Computed values

compound, space group, functional, remark, volume [A^3/atom], experimental value
delafossite PdCoO2, #166, PET-OMat-S (machine-learned potential), -, 11, -
In2Al2AsSb3, #6, PBEsol, -, 30, -
Ag2Ga, P-62m, MACE-MPA-0 (machine-learned potential), -, 17, -
HfCl4, #13, MACE-MPA-0+D3(BJ) (machine-learned potential), -, 28, volume 27.35 Å³/atom (diffraction)
NaCuCl2, #156, PET-OMat-S (machine-learned potential), -, 24, -
MnAsO3, #160, PBEsol, -, 12, -
W2MoS9, Cmmm, PBEsol, -, 27, -
YNbO4, Imm2, PET-OMat-S (machine-learned potential), -, 22, YNbO4 (C2/c): volume 12.36 Å³/atom (diffraction)
LaMn2Ir2As12, #12, PET-OMat-S (machine-learned potential), -, 18, -
chalcopyrite ZnSnAs2, -, rev-vdW-DF2, -, 26, volume 25.04 Å³/atom (diffraction)
TiNbSi2, #71, MACE-MPA-0 (machine-learned potential), -, 15, -
WMoSi4, #65, PET-OMAD-S (machine-learned potential), -, 13, -
Ta3Nb3AsP5, #8, PET-OMat-S (machine-learned potential), -, 16, -
ZrTi3O8, #121, PET-MAD-S 1.6 (machine-learned potential), -, 10, -
Cd3ZnS2Se2, #8, Stillinger-Weber (force field), -, 25, -
MgNi2O4, #88, LDA, doubtful, 10, -
BiCuSeO, #129, PBEsol, -, 17, -
Fe2CoPd, #123, SevenNet-l3i5 (machine-learned potential), doubtful: it relaxed to a cell whose proportions differ from the given one's by over 8%, 13, -
delafossite CuRhO2, -, PBEsol, -, 12, volume 11.71 Å³/atom (diffraction)
AlGaAs2, P3m1, PET-OMAD-S+D3(BJ) (machine-learned potential), -, 22, -
Cs2SnGeBr6, #123, PBE+D3, -, 37, -
B2 YIn, #221, r2SCAN, -, 26, volume 27.65 Å³/atom (diffraction)
ZrN, #194, CHGNet 0.3.0 (machine-learned potential), -, 12, ZrN (Fm-3m): volume 11.99 Å³/atom (diffraction)
SnGeSeTe, Pm, r²SCAN+rVV10, -, 28, -